First-principles data

Task: estimate the HSE06 result for KNaSO4 (P3m1, #156).
Answer: theoretical least direct gap 7.13 eV

Q: What does HSE06 give for Ag2CuSbS4 (I-42m, #121)?
A: The theoretical least direct gap is 0.69 eV.

Q: What does HSE06 give for Na3ScCl6 (P21/c, #14)?
A: The theoretical least direct gap is 5.66 eV.

Q: What does HSE06 give for Rb2Mg3H8 (C2/m, #12)?
A: The theoretical least direct gap is 4.37 eV.

Task: estimate the HSE06 result for lithium calcium germanate (I-42m, #121).
Answer: theoretical least direct gap 6.23 eV

Task: estimate the HSE06 result for BaAlSiH (P3m1).
Answer: theoretical least direct gap 1.64 eV

Measurements on Ca2V2O7 (P-1) find a band gap of 2.67 eV (powder, UV-visible absorption edge).
Q: What does HSE06 give for calcium pyrovanadate (P-1, #2)?
A: The theoretical least direct gap is 4.71 eV, the density is 3.34 g/cm³ and the energy above competing phases is -38 meV/atom.

Task: estimate the HSE06 result for ordered ZnTe0.2Se0.8 (I-4m2, #119).
Answer: theoretical least direct gap 2.11 eV and theoretical band gap with spin-orbit coupling 1.88 eV